Computed values

Within PBE+D3(BJ), HfSnSSe3 in P3m1 is found to have a calculated electronic band gap of 0.48 eV. Within TPSS, α-Nb2C in Pnma (uniaxial strain ∥ [010]: +0.8%) is found to have a calculated electronic band gap of 0.00 eV. As measured, unstrained NbC0.5 (alloy, orthorhombic) has a band gap of 0 eV (a metal, no gap). AgNiAsCl in R3m (at a pressure of 20 GPa) was studied in DFT (PBEsol), where its DOS near EF (about ±0.2 eV) equals 0.450 states/eV per atom and its average band velocity magnitude at EF equals 3.925 10⁵ m/s. Within DFT (PBE), Ni2AlAs (nickel aluminum arsenide) in Pmc2_1 ((010) biaxial strain, ε = -3%) is found to have a mean atomic volume of 13.3 Å³/atom. Within DFT (PBE), HgSn2 in Fm-3m is found to have a ΔHf of 0.14 eV atom⁻¹. Cs2WI6 in Fm-3m was studied in DFT-LDA, where its mean atomic volume equals 37.0 Å³/atom. Within r2SCAN meta-GGA, a 2D form of WSeTe (remark: doubtful) is found to have an EA of 3.27 eV. TaRuN2 (tantalum ruthenium nitride) in P-6 was studied in PET-OMat-S (machine-learned potential) (remark: without LO-TO splitting), where its highest-frequency Γ mode without LO–TO splitting equals 711 cm⁻¹. InGaAlP3 (indium gallium aluminum phosphide) in Imm2 was studied in optB88-vdW, where its hole effective mass (harmonic mean over directions) equals 0.229 m0. Within PBE+D3(BJ), Bi2TeI in R-3m ((0001) biaxial strain, ε = +1.5%) is found to have an out-of-plane strain normal to (0001) of -1.875 %. Within DFT (PBE), TaN (tantalum nitride) in P6_3/mmc is found to have a mean atomic volume of 10.8 Å³/atom. As measured, it has a volume of 9.89 Å³/atom (diffraction). SiSn in P6_3mc ((0001) biaxial strain, ε = -0.5%) was studied in DFT (PBE), where its mean atomic volume equals 27.6 Å³/atom. Within SevenNet-0 (machine-learned potential), TaNbV2O10 (tantalum niobium vanadium oxide) in Pm (remark: without LO-TO splitting) is found to have a highest-frequency Γ mode without LO–TO splitting of 909 cm⁻¹. Within r2SCAN meta-GGA, fluorite TiO2 is found to have a mean atomic volume of 9.2 Å³/atom. Experiment gives TiO2 (P42/mnm) a volume of 10.40 Å³/atom (diffraction). Within RPBE, the Zr-Nb compound ZrNb3 in P2/m is found to have a DOS near EF (about ±0.2 eV) of 1.520 states/eV per atom and an average band velocity magnitude at EF of 3.502 10⁵ m/s. Mn3Sb in Pm-3m was studied in DFT (PBE), where its Poisson's ratio (Hill) equals 0.274, its longitudinal acoustic velocity (polycrystalline average) equals 5.876 km/s, its speed of sound (shear waves, polycrystal) equals 3.280 km/s and its elastic Debye temperature θD equals 451.6 K. Within DFT (PBE), Ca2ZnGe3H2 in Pm ((100) biaxial strain, ε = -0.8%) is found to have a mean atomic volume of 17.7 Å³/atom. KCoGeO4 in Pna2_1 was studied in PBE+U, where its largest atomic spin magnetic moment equals 3.030 μ_B. Within r2SCAN meta-GGA, BaSrHf2O6 (barium strontium hafnium oxide) in Amm2 (remark: doubtful: it includes the strain energy of another functional's geometry) is found to have a ΔHf of -3.57 eV atom⁻¹. rocksalt SrO was studied in PBE0, where its calculated Eg (direct) equals 5.697 eV. In the lab, it shows a smallest direct gap of 5.79 eV (at X, at an unstated temperature, by optical measurements, on a single crystal). Co3NiFe4 in Im-3m was studied in MACE-MPA-0 (machine-learned potential), where its Hill-averaged shear modulus GH equals 88.10 GPa, its Young's modulus E in the Hill approximation equals 230.3 GPa, its C11 equals 257.0 GPa, its C12 equals 170.1 GPa, its C44 equals 140.9 GPa and its Poisson's ratio (Hill) equals 0.307. GaAlSb2 (gallium aluminum antimonide) in P3m1 was studied in DFT (PBEsol), where its K0 equals 53 GPa. Within MACE-MPA-0 (machine-learned potential), CSi9 in I-4m2 is found to have a lowest zone-center optical phonon frequency (negative if imaginary) of 109.4 cm⁻¹. ZrPtSi in P4222 was studied in DFT-LDA, where its DOS near EF (about ±0.4 eV) equals 0.692 states/eV per atom. Within DFT (PBEsol), In2AlP2Sb in Imm2 is found to have a ΔHf of -0.18 eV atom⁻¹. Within r2SCAN meta-GGA, LiLaV2O7 (lithium lanthanum vanadium oxide) in I-4m2 (uniaxial strain ∥ [110]: +3%) is found to have a hole effective mass (harmonic mean over directions) of 1.461 m0, an E(ε) − E(0) of 6.659 meV per atom and a uniaxial stress (tension positive) of 5.985 GPa. Al3C2Si in P63/mmc was studied in r2SCAN meta-GGA, where its mean atomic volume equals 11.8 Å³/atom. ScGe2TaS6 in Fm-3m was studied in PET-OMAD-S (machine-learned potential), where its ΔHf equals -0.39 eV atom⁻¹. half-Heusler ZrCoBi (uniaxial strain ∥ [110]: -0.75%) was studied in WC, where its calculated electronic band gap equals 1.00 eV. Al2PAs in P3m1 (+3% biaxial (0001) strain at constant perpendicular cell length) was studied in GW (G0W0 from PBE), where its calculated Eg (direct) equals 2.128 eV. Within MACE-MPA-0 (machine-learned potential), AgMoO3 (silver molybdenum oxide) in Pm-3m is found to have a Hill-averaged shear modulus GH of 57.32 GPa, a Young's modulus E in the Hill approximation of 154.8 GPa, a C11 of 265.4 GPa, a C12 of 125.9 GPa and a C44 of 50.26 GPa. Within MACE-MPA-0 (machine-learned potential), alpha′-Ag3In in Pm-3m (+2% uniaxial strain along [001]) is found to have an E(ε) − E(0) of 0.762 meV per atom and a uniaxial stress (tension positive) of 0.669 GPa.